DFT results

MgHgS2 (P-4m2) | PET-OMAD-S (machine-learned potential) | C44: 23.80 GPa | νH: 0.372 | polycrystalline longitudinal elastic wave velocity vl: 3.942 km s⁻¹ | shear sound speed (polycrystalline): 1.781 km s⁻¹ | Debye temperature from elastic constants: 207.8 K
4H-Ge (P6_3/mmc), started as P63/mmc | DFT (PBEsol) | C44: 39.10 GPa | energy relative to the lonsdaleite phase: -7.49 meV atom⁻¹ | νH: 0.219 | theoretical Vickers hardness (Hv, empirical model): 6.870 GPa | polycrystalline longitudinal elastic wave velocity vl: 4.885 km s⁻¹ | shear sound speed (polycrystalline): 2.931 km s⁻¹ [observed: Ge (Fd-3m): Knoop hardness 7.65 GPa, longitudinal speed of sound 5.41 km/s, transverse speed of sound 3.1 km/s (293 K); Ge (diamond cubic, Fd-3m): Poisson's ratio 0.278 (125 to 375 K)]